cubic Rb2LiMoCl6 (Fm-3m, #225) by r²SCAN+U+rVV10 -> V/N 24.9 Å^3/atom
orthorhombic tellurium dioxide (TeO2) (Pnma, #62) by r2SCAN -> V/N 13.9 Å^3/atom; vs lab value: TeO2 (P41212): volume 14.70 Å³/atom (diffraction)
NaCl-type lithium iodide, no spin by r²SCAN+rVV10 -> V/N 26.5 Å^3/atom; vs lab value: LiI (Fm-3m): volume 27.00 Å³/atom (diffraction)
tetragonal PaRuSbAs (P4/nmm, #129) by r2SCAN -> V/N 20.7 Å^3/atom
trigonal LiSn2Te3 (P-3m1, #164) by r2SCAN -> V/N 29.3 Å^3/atom
Mn6GaGe (I-4m2) by r2SCAN -> V/N 13.9 Å^3/atom
orthorhombic Cr2Se2BrCl (Pmm2, #25) by r²SCAN+rVV10 -> V/N 22.5 Å^3/atom
Eu2HfZrO6 (I4/m) by PBE -> V/N 13.9 Å^3/atom
tetragonal BaCo4Se4 (I4/m, #87) by r2SCAN -> V/N 20.2 Å^3/atom
hexagonal LiMnAs (P-62m, #189) by r2SCAN -> V/N 15.9 Å^3/atom; vs lab value: LiMnAs (P4/nmm): volume 18.72 Å³/atom (diffraction)
monoclinic Li3Zn2OsO6 (C2/m, #12) by r2SCAN -> V/N 9.4 Å^3/atom
orthorhombic vanadium monoxide (VO) (Pbcm, #57) by r2SCAN -> V/N 9.7 Å^3/atom; vs lab value: VO (Fm-3m): volume 8.57 Å³/atom (diffraction)